crystal	space group	system	observed	theory	calculated band gap [eV]
SrMg5Sb4	P-3m1	-	-	r2SCAN+rVV10	0.8
tetragonal BiOCl	P4/nmm	start: r²SCAN	band gap 3.44 eV (tetragonal, powder, UV-vis diffuse reflectance)	GW (G₀W₀@r2SCAN)	4.0
LiBi	P-6m2	-	LiBi (P4/mmm): band gap 0 eV (a metal, no gap)	r2SCAN	0.0
CuPN2	I-42d	-	-	DD-r2SCANH with spin-orbit coupling	3.5
BaZrO3	Imma	-	BaZrO3 (cubic perovskite, Pm-3m): band gap 5.3 eV	G0W0 with spin-orbit coupling	5.2
Li4(O2)F3	R-3m	-	-	r2SCAN	0.0
PbHfO3	Pbam	-	band gap 3.4 eV (perovskite, optical measurement)	DD-r2SCANH with spin-orbit coupling	4.1
ZrTiSe4	Imma	-	-	HSE06	0.0
Sr2Rh4IrB4	Fmmm	-	-	r2SCAN	0.0
CaEuSnCl6	P-6	-	-	r2SCAN+rVV10	1.0
SrY5As4	R-3m	-	-	r2SCAN	0.0
Mg3ONBr	R3m	-	-	r2SCAN+rVV10	2.3
Cs2Zn(N3)4	I-42m	-	-	r2SCAN	4.3
ScPtAl	Pnma	-	-	r2SCAN	0.0
NaTaMoO6	R3	-	-	HSE06	3.4
LaIrGe3	I4mm	-	band gap 0 eV (a metal, no gap)	r2SCAN	0.0
LiCaBr3	Imm2	-	-	r2SCAN	5.3
RbKPdTe2	Imm2	-	-	HSE06	1.2
Pd7Ga3	C2/m	-	-	r2SCAN	0.0
BaCd2In2	I4/mmm	-	-	r2SCAN	0.0
YAlSe3	Pm	-	-	DD-r2SCANH with spin-orbit coupling	2.9
alpha-SnSe	-	-	band gap 0.99 eV (orthorhombic (GeS-type, Pnma), single crystal, 20 K, x-polarised optical absorption)	HSE06	1.2
ReTcP	Pnma	-	-	r2SCAN	0.0
Tl2FeIF4	Amm2	-	-	HSE06	1.3
SrHgTi2O6	P4_2/nmc	-	-	r2SCAN	2.1
HfOF2	P3_121	-	-	HSE06	7.0
Li6MgO	R-3m	-	-	r2SCAN+rVV10	0.0
NaBeBN2	Ima2	-	-	DD-RSH-CAM	5.2
LiGaTeCl2	Pmn2_1	-	-	DD-RSH-CAM with spin-orbit coupling	3.9
SiTeSe	I2_12_12_1	-	-	HSE06	2.0
Hg2MoO2F4	C2	-	-	r2SCAN+rVV10	2.4
Al2O2(O2)	C2/m	-	-	HSE06	6.0